Calculated properties

Crystal & Symmetry & System & Method & Remark & Result & measured \\
\hline
F1 Ni1 O2 & C222$_1$ & - & PET-OMat-S (machine-learned potential) & without LO-TO splitting & highest Γ-point phonon frequency 1133 cm-1 & - \\
Cl6 K2 Rb1 Sc1 & R$\bar{3}$ & +1% uniaxial strain along [11-20] & GGA-PBEsol & - & strain energy 0.177 meV/atom; axial stress under uniaxial loading (tensile positive) 0.183 GPa & - \\
C3 Ga4 & R$\bar{3}$m & - & r²SCAN & - & lowest Γ-point phonon frequency excluding acoustic modes (imaginary reported as negative) 99.95 cm-1 & - \\
Ti6O & P-31m & -1% biaxial strain in the (11-20) plane & GGA-PBEsol & - & average volume per atom 14.6 A^3/atom & unstrained Ti6O (P-31m): volume = 15.43 Å³/atom (diffraction) \\